DFT results

Calculations on MgP2O6 in C2 with r²SCAN yield a ΔH<sub>f</sub> of -2.55 eV atom⁻¹. With G0W0@r²SCAN, we obtain for monoclinic LaBiOS<sub>2</sub> (start: r²SCAN) a lowest direct QP gap from one-shot GW starting from r2SCAN of 1.41 eV and a difference between the direct and fundamental band gaps (G0W0 from r2SCAN) of 0.00 eV. In experiments on LaBiOS2 (layered BiS2-type, P4/nmm), the band gap is 1.1 eV (ceramic, 300 K, ultraviolet photoemission). Calculations on CaNi<sub>2</sub>As<sub>2</sub> in No. 139 (wavelength: 520, thickness: 10) with r²SCAN, from the optical spectrum yield a plasma frequency of the Drude term of 4.84 eV. Measurements on CaNi2As2 (I4/mmm) find a plasma energy of 4.34 eV (single crystal, in the basal plane, 300 K, ab-plane reflectance). With HSE06, we obtain for AcN in No. 225 a calculated bandgap of 0.51 eV. With r²SCAN+rVV10, we obtain for Cs3AuCdH4 in I4/mcm a net magnetic moment μ of 0.00 μB/atom. Calculations on PdCu<sub>4</sub>Ga<sub>2</sub> in No. 166 (wavelength: 800, thickness: 10) with PBEsol, from the optical spectrum yield a plasma frequency of the Drude term of 8.03 eV. With r²SCAN, of the electrons alone, at long wavelengths, we obtain for SrBr<sub>2</sub> in No. 29 a refractive index n of 1.750 and a birefringence of 0.004. Calculations on SrPdCuAs<sub>2</sub> in No. 119 with r²SCAN yield a ρ<sub>calc</sub> of 7.00 g/cm³, an energy relative to competing phases of 12 meV/atom, a cohesive energy of 3.83 eV atom⁻¹ and a DOS at E<sub>F</sub> of 0.26 per eV per atom.